RbNp₂Br₁₁ (Ibam) was studied in r2SCAN+U, where its net moment equals 0.00 μB/atom.
Within r²SCAN, Ac₂MgRhO₆ (P2₁/c) is found to have a net moment of 0.10 μB/atom.
Within r²SCAN, HfPdGa (P6₃/mmc) is found to have a net moment of 0.00 μB/atom.
Within r²SCAN, Sr3Ir2O7 (P2/c) is found to have a net moment of 0.00 μB/atom.
L10 PdPt (P4/mmm) was studied in r²SCAN, where its net moment equals 0.27 μB/atom.
Na₃Cd₂PtO₆ (C2/m) was studied in r²SCAN, where its net moment equals 0.08 μB/atom.
manganese orthotellurate (Mn₃TeO₆) (R-3) was studied in r2SCAN+U, where its net moment equals 0.00 μB/atom.
ZnNiSi₂O₆ (C2/c) was studied in r2SCAN+U, where its net moment equals 0.00 μB/atom.
Within r2SCAN+rVV10, KHgPuSe3 (Cmcm) is found to have a net moment of 0.83 μB/atom.
Within r²SCAN, ScTi₃ (P6₃/mmc) is found to have a net moment of 0.00 μB/atom.
FeCuSb (P4/nmm) was studied in r²SCAN, where its net moment equals 0.87 μB/atom. Experimentally, it has a saturation moment per atom of 0.5667 μB (polycrystal, 2 K, SQUID magnetometry).
Ti6PtBi2 (P-62m) was studied in r²SCAN, where its net moment equals 0.00 μB/atom.